Calculated properties

## ScZrSi [P4/nmm]
r2SCAN results
ΔEf: -0.66 eV atom⁻¹

## orthorhombic Gd2TiO5
r2SCAN results
ΔEf: -3.62 eV atom⁻¹

## Sr2Ir4InGa3 [P-4m2, No. 115]
r2SCAN results
ΔEf: -0.56 eV atom⁻¹

## SrSnCl4 [I-4m2, No. 119]
r2SCAN+rVV10 results
ΔEf: -1.97 eV atom⁻¹

## Ba6AsTe2At3 [C2/m, No. 12]
r2SCAN+rVV10 results
ΔEf: -1.74 eV atom⁻¹

## Dy3TmS6 [R-3, No. 148]
r2SCAN+rVV10 results
ΔEf: -2.40 eV atom⁻¹

## CaPt5Ge2 [Immm]
r2SCAN results
ΔEf: -0.67 eV atom⁻¹

## Li3NpV2Se6 [P-1, No. 2]
r2SCAN results
ΔEf: -1.37 eV atom⁻¹

## FePt2Au [P4/mmm, No. 123]
r2SCAN results
ΔEf: -0.20 eV atom⁻¹

## Y12Co6Cu [Im-3, No. 204]
r2SCAN results
ΔEf: -0.04 eV atom⁻¹

## FrNaHgF6 [P312, No. 149]
r2SCAN results
ΔEf: -1.94 eV atom⁻¹

## tridymite-type aluminum phosphate [P6_3mc, No. 186]
r2SCAN results
ΔEf: -2.84 eV atom⁻¹
observed: AlPO4 (hexagonal, P3121): formation enthalpy = -1734 kJ/mol (298.15 K)

## Ru2Ga3 [I4/mmm, No. 139]
r2SCAN results
ΔEf: -0.34 eV atom⁻¹

## CsPu2Cl7 [Cmmm]
r2SCAN+rVV10 results
ΔEf: -2.46 eV atom⁻¹
observed: CsPu2Cl7 (phase not stated): formation enthalpy = -2399.4 kJ/mol, or -2.4868 eV/atom (single crystal, 298.15 K, derived from reaction data)

## Rb3Np3SnSe8 [P2/m]
r2SCAN+rVV10 results
ΔEf: -1.51 eV atom⁻¹

## Y6ZnBi2 [P-62m, No. 189]
r2SCAN+rVV10 results
ΔEf: -0.64 eV atom⁻¹

## MgMn2Pt3 [P4/mmm]
r2SCAN results
ΔEf: -0.79 eV atom⁻¹

## Pd6Ag2S [Fm-3m, No. 225]
r2SCAN results
ΔEf: -0.17 eV atom⁻¹

## RaNiH4 [Cmcm]
r2SCAN results
ΔEf: -0.34 eV atom⁻¹

## Ca2Au4InAl3 [P-4m2, No. 115]
r2SCAN results
ΔEf: -0.65 eV atom⁻¹

## Mg2HfRh5B2 [P4/mbm]
r2SCAN results
ΔEf: -0.67 eV atom⁻¹

## BaSn3S4 [Cmcm, No. 63]
r2SCAN+rVV10 results
ΔEf: -0.97 eV atom⁻¹

## L11 CoPt [R-3m]
r2SCAN results
ΔEf: -0.05 eV atom⁻¹
observed: CoPt (P4/mmm): formation enthalpy = -25 kJ/mol (thermochemical compilation)

## NaBa4Al2B8O18Cl3 [P42nm]
r2SCAN results
ΔEf: -2.92 eV atom⁻¹

## Cs2KMn2Br7 [I4/mmm]
r2SCAN+U+rVV10 results
ΔEf: -1.66 eV atom⁻¹

## Ba11InAs9 [Iba2]
r2SCAN+rVV10 results
ΔEf: -1.33 eV atom⁻¹

## La2Y3Ge4 [P2_1/c, No. 14]
r2SCAN results
ΔEf: -1.01 eV atom⁻¹

## Cr6NiRh5 [Immm, No. 71]
r2SCAN results
ΔEf: -0.12 eV atom⁻¹

## CoSn2V3(PO4)6 [P1, No. 1]
r2SCAN+U results
ΔEf: -2.32 eV atom⁻¹

## Sr2ZnP2 [Ibam, No. 72]
r2SCAN+rVV10 results
ΔEf: -1.12 eV atom⁻¹

## Ta4Al5 [I4/mmm, No. 139]
r2SCAN results
ΔEf: -0.28 eV atom⁻¹

## Rb3BiV2O8 [P-3m1, No. 164]
r2SCAN results
ΔEf: -2.30 eV atom⁻¹